With PET-OMat-S (machine-learned potential), we obtain for Mo$_{2}$IrSi$_{3}$ in #123 a cell volume per atom of 13.8 Å^3/atom. With HSE12s, we obtain for NaHgSbTe$_{4}$ in #82 a cell volume per atom of 41.1 Å^3/atom. In the lab, SbNS2Cl6 (Immm) shows a volume of 26.22 Å³/atom (diffraction). Calculations on SbNS$_{2}$Cl$_{6}$ in #71 with rVV10 yield a cell volume per atom of 25.4 Å^3/atom. With DFT (PBEsol), we obtain for Co2NiGa in F-43m a cell volume per atom of 11.1 Å^3/atom. Calculations on rhombohedral indium monoselenide (-1.5% [1$\bar{1}$00] uniaxial strain) with PET-OMAD-S+D3(BJ) (machine-learned potential) yield a cell volume per atom of 27.1 Å^3/atom. Experimentally, Mo (Im-3m) has a volume of 15.59 Å³/atom (diffraction). With MS2, we obtain for omega-molybdenum a cell volume per atom of 15.8 Å^3/atom. With DFT (PBEsol), we obtain for Ti$_{2}$InC in #194 (-1.5% [0001] uniaxial strain) a cell volume per atom of 14.5 Å^3/atom. Experimentally, In (I4/mmm) has a volume of 25.49 Å³/atom (diffraction). With DFT (PBEsol), we obtain for bcc indium a cell volume per atom of 25.8 Å^3/atom.